HSE06 hybrid DFT predicts that Pb5Ge6C (space group Pm) (on the lattice of Sn5Ge6C) has a density of states within about 0.4 eV of the Fermi level of 0.270 states/eV per atom. GGA-PBEsol gives WCrZr₁₀ (space group P1̄) (under biaxial strain of +0.8% in the (001) plane) a density of states within about 0.4 eV of the Fermi level of 1.367 states/eV per atom, an energy relative to the unstrained cell of 1.329 meV/atom and a mean in-plane stress, positive in tension of 1.234 GPa. optB88-vdW predicts that Zn₇S₅Se₂ (space group C2/m) has a density of states within about 0.4 eV of the Fermi level of 0.211 states/eV per atom. DFT-LDA gives PdMoSi (space group Pnma) a density of states within about 0.4 eV of the Fermi level of 0.738 states/eV per atom. TM gives CdAlAg₁₀ (space group C2/m) (-2.25% equibiaxial strain in (010), other strain components zero) a density of states within about 0.4 eV of the Fermi level of 0.276 states/eV per atom. vdW-DF-cx predicts that Ir₂Mo₅VZr₄ (space group Amm2) (strained +3.6% in shear between [100] and [001]) has a density of states within about 0.4 eV of the Fermi level of 0.841 states/eV per atom. SCAN+rVV10 gives ordered YAs₀.₁₂₅P₀.₃₇₅Sb₀.₅ (space group I4/mmm) a density of states within about 0.4 eV of the Fermi level of 0.101 states/eV per atom. optB86b-vdW gives Ni₇Pt₃Fe₂ (space group C2/m) a density of states within about 0.4 eV of the Fermi level of 1.148 states/eV per atom, a spin polarisation near the Fermi level of -45.74 % and a largest spin moment on one atom of 2.933 μB. GGA-PBEsol predicts that Rh4CuNiAl6 (space group C2/m) has a density of states within about 0.4 eV of the Fermi level of 0.393 states/eV per atom, a shear modulus (Hill average) of 68.95 GPa, a Young's modulus (Hill average) of 184.3 GPa, a Poisson's ratio (Hill average) of 0.337, a longitudinal speed of sound in a polycrystal of 6.132 km/s and a transverse speed of sound in a polycrystal of 3.044 km/s. GGA-PBEsol predicts that RhCu4Al7 (space group Cmm2) (at 16 GPa) has a density of states within about 0.4 eV of the Fermi level of 0.308 states/eV per atom. r2SCAN+rVV10 gives W₃NbSe₈ (space group Imm2) a density of states within about 0.4 eV of the Fermi level of 0.261 states/eV per atom. r2SCAN meta-GGA gives Hf3NbO8 (space group Cmmm) (+1.5% uniaxial strain along [010]) a density of states within about 0.4 eV of the Fermi level of 0.416 states/eV per atom, an energy relative to the unstrained cell of 3.501 meV/atom and a uniaxial stress, positive in tension of 7.048 GPa. r2SCAN+rVV10 gives W3PtS6Se2 (space group P3m1) a density of states within about 0.4 eV of the Fermi level of 0.336 states/eV per atom. GGA-PBEsol predicts that Y₂LaCaTe₄ (space group Imma) (ordering with Imma symmetry, 62% of pairs unlike) has a density of states within about 0.4 eV of the Fermi level of 0.534 states/eV per atom, a shear modulus (Hill average) of 29.01 GPa, a Young's modulus (Hill average) of 74.77 GPa, a highest zone-centre vibration of the computed cell of 180.3 cm⁻¹, an energy relative to the P2/m order of 19.19 meV/atom and a Poisson's ratio (Hill average) of 0.289. HSE06 hybrid DFT predicts that Ga₃Cu₂NiZrSc₂ (space group Imm2) has a density of states within about 0.4 eV of the Fermi level of 0.341 states/eV per atom. GGA-PBEsol gives mu-Co₆Nb₇ a density of states within about 0.4 eV of the Fermi level of 1.072 states/eV per atom. GGA-PBEsol gives UAu2 (space group Cmmm) a density of states within about 0.4 eV of the Fermi level of 1.579 states/eV per atom and a largest spin moment on one atom of 2.133 μB. In experiments on UAu2 (P6/mmm), the ordered moment is 1 μB (for U, 2 K, magnetometry and neutron diffraction). SCAN gives ordered Hf₀.₂₅Zr₀.₂₅Ti₀.₅NbGe (space group Amm2) a density of states within about 0.4 eV of the Fermi level of 0.522 states/eV per atom. GGA-PBEsol gives Mo₃Ni₂O₈ (space group P6₃mc) (remark: doubtful: this method may have relaxed the cell to another structure than the given one) a density of states within about 0.4 eV of the Fermi level of 0.412 states/eV per atom, a spin polarisation near the Fermi level of -36.16 % and a largest spin moment on one atom of 1.457 μB. In experiments on it, the ordered moment is 1.1 μB (hexagonal, polar honeycomb M2Mo3O8 type, single crystal, for Ni, 2 K, single-crystal neutron diffraction). r2SCAN meta-GGA gives Al₄PNSb₂ (space group I4̄2m) a density of states within about 0.4 eV of the Fermi level of 0.100 states/eV per atom. GGA-PBEsol gives Cd7S2SeTe4 (space group R3m) a density of states within about 0.4 eV of the Fermi level of 0.275 states/eV per atom. MS-PBEl gives Y3As2Bi (space group P-3m1) (P-3m1 order with 33% unlike pairs) a density of states within about 0.4 eV of the Fermi level of 0.189 states/eV per atom. SG4 gives TiW₃Nb₂C₆ (space group P4mm) a density of states within about 0.4 eV of the Fermi level of 0.404 states/eV per atom. GGA-PBEsol gives Zr2Ni2GeSb (space group I-42d) a density of states within about 0.4 eV of the Fermi level of 0.394 states/eV per atom.